Computed values

1. Co₁₀TiAl (space group Imm2, orthorhombic): EAM (force field) polycrystalline shear modulus in the Voigt-Reuss-Hill approximation 53.86 GPa, Young's modulus (Voigt–Reuss–Hill average) 145.6 GPa, frequency of the highest optical mode at Γ in the computed cell 348.2 cm^-1, mixing energy relative to Co₅Al and Co₅Ti in the P6̄2m structure -1.527 meV per atom, Poisson's ratio (Voigt–Reuss–Hill average) 0.351, longitudinal sound velocity vl (polycrystalline) 5.535 km/s
2. Ti₆Zn₄AlCd (space group C2/m, monoclinic): DFT (r2SCAN) (remark: doubtful) polycrystalline shear modulus in the Voigt-Reuss-Hill approximation 63.98 GPa, Young's modulus (Voigt–Reuss–Hill average) 161.2 GPa, frequency of the highest optical mode at Γ in the computed cell 339.6 cm^-1, mixing energy relative to Ti₃Zn₂Cd and Ti₃Zn₂Al in the Cmmm structure -14.89 meV per atom, Poisson's ratio (Voigt–Reuss–Hill average) 0.260, longitudinal sound velocity vl (polycrystalline) 5.767 km/s
3. K₅AuP₂ (space group R3̄m, rhombohedral): MACE-MPA-0+D3(BJ) (machine-learned potential) polycrystalline shear modulus in the Voigt-Reuss-Hill approximation 9.69 GPa, Young's modulus (Voigt–Reuss–Hill average) 25.73 GPa, second-order elastic constant C11 44.91 GPa, second-order elastic constant C12 21.35 GPa, second-order elastic constant C13 8.66 GPa, second-order elastic constant C33 57.67 GPa
4. CdLu₃N (space group Pm3̄m, cubic): MACE-MPA-0 (machine-learned potential) polycrystalline shear modulus in the Voigt-Reuss-Hill approximation 54.27 GPa, Young's modulus (Voigt–Reuss–Hill average) 135.9 GPa, second-order elastic constant C11 150.2 GPa, second-order elastic constant C12 61.68 GPa, second-order elastic constant C44 62.18 GPa, Poisson's ratio (Voigt–Reuss–Hill average) 0.252
5. SrCaSn₂Te₃S (space group Pm, monoclinic): PET-OMat-S (machine-learned potential) polycrystalline shear modulus in the Voigt-Reuss-Hill approximation 17.62 GPa, Young's modulus (Voigt–Reuss–Hill average) 43.93 GPa, frequency of the highest optical mode at Γ in the computed cell 201.2 cm^-1, mixing energy relative to SrCaSn₂Te₄ and SrCaSn₂S₄ in the P2/m structure 26.07 meV per atom, Poisson's ratio (Voigt–Reuss–Hill average) 0.246, longitudinal sound velocity vl (polycrystalline) 3.283 km/s
6. Sc₄AuCu₃ (space group P4/mmm, tetragonal): PET-MAD-S 1.6 (machine-learned potential) polycrystalline shear modulus in the Voigt-Reuss-Hill approximation 40.35 GPa, Young's modulus (Voigt–Reuss–Hill average) 104.7 GPa, second-order elastic constant C11 141.4 GPa, second-order elastic constant C12 48.50 GPa, second-order elastic constant C13 66.76 GPa, second-order elastic constant C33 130.6 GPa
7. lonsdaleite (C): PET-OMAD-S (machine-learned potential) polycrystalline shear modulus in the Voigt-Reuss-Hill approximation 491.5 GPa, Young's modulus (Voigt–Reuss–Hill average) 1067 GPa, frequency of the highest optical mode at Γ in the computed cell 1281 cm^-1, Poisson's ratio (Voigt–Reuss–Hill average) 0.086, longitudinal sound velocity vl (polycrystalline) 17.51 km/s, transverse sound velocity vt of the polycrystalline aggregate 11.79 km/s [measured: C (Fd-3m): Young's modulus = 1140 GPa (single crystal, GHz ultrasonic interferometry); C (diamond, Fd-3m): shear modulus = 535 GPa (Voigt-Reuss-Hill average), Poisson's ratio = 0.069 (CVD diamond), transverse speed of sound = 12.3 km/s (derived from measured elastic constants); C60 (3D-polymerized fullerite): longitudinal speed of sound = 18.4 km/s (ultrahard, quenched after synthesis at 13 GPa and 1770 K, acoustic microscopy)]
8. Cd₂Zn₃SeTe₄ (space group R3m, rhombohedral): PET-OMAD-S+D3(BJ) (machine-learned potential) polycrystalline shear modulus in the Voigt-Reuss-Hill approximation 18.14 GPa, Young's modulus (Voigt–Reuss–Hill average) 48.74 GPa, second-order elastic constant C11 80.63 GPa, second-order elastic constant C12 38.89 GPa, second-order elastic constant C13 34.55 GPa, second-order elastic constant C33 90.18 GPa